Calculated properties

1. AgNaIn2Te4 (silver sodium indium telluride) in I-42m: M06-HF calculated band gap 5.80 eV
2. Tl2PbCaSe2Br2 in R3m, sheared by +3.6% between the [0001] and [11-20] axes: hybrid DFT (HSE06) calculated band gap 1.66 eV
3. magnesium molybdate in I4_1/a: hybrid DFT (HSE06) calculated band gap 3.87 eV [expt.: MgMoO4 (C2/m): optical gap 4.97 eV (the energy at which the edge's Urbach tails converge, from 100 to 500 K, by optical absorption, on a single crystal)]
4. orthorhombic tridymite (SiO2) in C2221, +0.8% biaxial strain in the (010) plane: DSH calculated band gap 10.59 eV [expt.: unstrained SiO2 (amorphous, fused silica): band gap 9.0 eV (298 K)]